DFT results

1. Bi2 Ge1 Se2 Te2 (R3m): rVV10 V/N 31.3 Å³ per atom
2. PdSi (Pmmn): PBEsol V/N 14.0 Å³ per atom [experiment: PdSi (Pnma): volume 14.65 Å³/atom (diffraction)]